Simulation summary

revPBE gives the B$_2$NP(11$\bar{2}$0) surface (space group R3m, No. 160) (5.8 Å thick film) a computed E$_{gap}$ of 1.23 eV. r²SCAN gives a sheet of tetradymite (Bi$_2$Te$_2$S) (layer count 1) an E$_{vac}$ − E$_{VBM}$ of 5.65 eV. SevenNet-l3i5+D3(BJ) (machine-learned potential) predicts that the $\mathrm{Br_{Cl}}^{0}$ defect (1-fold site) in Cs$_2$Ge$_2$Cl$_3$Br$_3$ (space group Cm, No. 8) (30-atom cell, chemical potentials of the pure elements) has an E$_{form}$ of 0.27 eV. r²SCAN gives FeCo$_3$ (space group P$\bar{6}$m2, No. 187) a total magnetic moment per atom of 1.96 μB per atom. rev-vdW-DF2 gives a sheet of WMo3O12 (space group Amm2) (2 layers) (remark: doubtful) an electron affinity of 8.18 eV. GGA-PBEsol gives HfScW2V2 (space group Imm2) an average DOS within approximately ±0.4 eV of the Fermi level of 1.502 states/eV per atom. GGA-PBE predicts that the CoNiGeSi(0 0 1) surface (space group P2$_1$, No. 4) (4.6 Å thick film) has an average nearest-neighbor distance ⟨d$_{NN}$⟩ of 2.351 angstrom, a slab thickness d between the centres of the outermost atoms of 3.288 angstrom and a separation of the closest pair of atoms of 2.300 angstrom. GLLB-SC predicts that RuSeTe (space group Pmn2$_1$, No. 31) has a computed widest band gap in the vicinity of the Fermi level of 0.726 eV and a computed energy gap between occupied and unoccupied states of 0.726 eV. PBE+D3(BJ) gives Sb$_2$STe$_2$ (space group P1, No. 1) a unit cell dimension a of 4.149 angstrom, a lattice parameter b of 10.09 angstrom and a lattice parameter c of 10.92 angstrom. PW91 gives the $\mathrm{V_{Zn}}^{0}$ defect (site 2 of 5) in MgZn$_5$O$_6$ (space group Cm, No. 8) (36-atom cell, chemical potentials of the pure elements) (remark: doubtful: it includes the strain energy of another functional's geometry) an E$_{form}$ of 5.98 eV. GGA-PBE predicts that the $\mathrm{Sb_{Hg}}$ defect (next to 3 S and 1 Se) in Cd$_2$Hg$_2$S$_3$Se (space group R3m, No. 160) (1 of 8 replaced) has a unit cell dimension a of 4.283 angstrom, a lattice parameter c of 42.19 angstrom, an average nearest-neighbor distance at the 4-coordinate dopant site of 2.719 angstrom and a change in cell volume per atom of 2.062 %. LDA gives Sb substituting for Si (next to 2 Co and 2 Ni) in CoNi2Si6 (space group Immm) (1 in 24) (remark: doubtful: it includes the strain energy of another functional's geometry) a substitution energy E$_{sub}$ of 2.25 eV. PBE+D3(BJ) predicts that a sheet of HfSSe (space group P2/m, No. 10) (layer count 1) has an electron affinity of 5.14 eV. GGA-PBE gives Ba$_5$Al$_5$Pb (space group P$\bar{6}$m2, No. 187) an average DOS within approximately ±0.4 eV of the Fermi level of 0.476 states/eV per atom. PET-OMAD-S (machine-learned potential) gives MgCdZnS3 (space group C2221) an isotropic aggregate V$_S$ of 2.346 km s⁻¹ and a Debye characteristic temperature from elastic data of 280.2 K. r2SCAN+D3(BJ) predicts that the α-LiBi(1 1 0) surface (9.4 Å thick film) has a vacuum work function of 3.73 eV. AM05 predicts that the $\mathrm{Ba_{i}}^{0}$ defect in Ba$_7$Ga$_4$As$_9$ (space group Pmmn, No. 59) (simulation box of 40 atoms) has an average DOS within approximately ±0.4 eV of the Fermi level of 0.141 states/eV per atom. LDA gives Ga substituting for Al in CaAl2Ge2 (space group P-3m1) (1 in 12) an average DOS within approximately ±0.4 eV of the Fermi level of 0.137 states/eV per atom. GGA-PBE gives the tetragonal rutile VO$_2$(1 0 0) surface (4.5 Å thick film) a surface energy γ of 0.72 J/m2. revPBE gives the (100) surface of NaCuSe (space group P4/nmm) (6.0 Å film) a computed E$_{gap}$ of 0.41 eV. GGA-PBE gives the $\mathrm{V_{Cl}}^{0}$ defect in zhangpeishanite (BaFCl) (simulation box of 24 atoms) a computed widest band gap in the vicinity of the Fermi level of 4.285 eV and a computed energy gap between occupied and unoccupied states of 0.482 eV. LDA gives the $\mathrm{Si_{i}}^{0}$ defect in Ga$_2$SiO$_5$ (space group Pnma, No. 62) (32-atom cell, chemical potentials of the pure elements) (remark: doubtful: it includes the strain energy of another functional's geometry) an E$_{form}$ of 3.48 eV. In experiments on SrCd2Sb2 (P-3m1), the volume is 30.04 Å³/atom (diffraction). MACE-MPA-0 (machine-learned potential) gives SrCd$_2$Sb$_2$ (space group C2/m, No. 12) a V/N of 31.4 A^3/atom. GGA-PBEsol gives Ge2BiSbSe5 (space group Cm) (remark: doubtful: the gap is so narrow that the bands may be crossed or inverted) a computed E$_{gap}$ of 0.06 eV. GGA-PBE gives the Li$_2$IrReO$_6$(11$\bar{2}$0) surface (space group R$\bar{3}$, No. 148) (7.7 Å thick film) a vacuum work function of 5.50 eV. HSE gives InAl3O6 (space group R3) a computed E$_{gap}$ of 5.24 eV. GGA-PBE gives the (11-20) surface of TiCrC2 (space group R-3m) (8.8 Å film) (remark: doubtful) a vacuum work function of 4.15 eV. GGA-PBEsol predicts that the FeCoB$_2$(1 0 0) surface (space group I$\bar{4}$m2, No. 119) (4.4 Å thick film) has a surface energy γ of 3.59 J/m2. SevenNet-l3i5 (machine-learned potential) predicts that Na3LiNb4O12 (space group R3) has a formation energy from the elements of -2.42 eV per atom. LDA gives a neutral Zr vacancy in ZrN (space group P63/mmc) (36-atom cell) an average DOS within approximately ±0.4 eV of the Fermi level of 0.276 states/eV per atom. In the lab, InSb (F-43m) shows an ionisation energy of 4.77 eV (photothreshold). GGA-PBE gives the wurtzite InSb(10$\bar{1}$0) surface (16.1 Å thick film) an E$_{vac}$ − E$_{VBM}$ of 4.52 eV. HSE06@PBE predicts that Mg$_3$ZnCd$_2$S$_3$Se$_3$ (space group P31m, No. 157) has a computed E$_{gap}$ of 2.59 eV.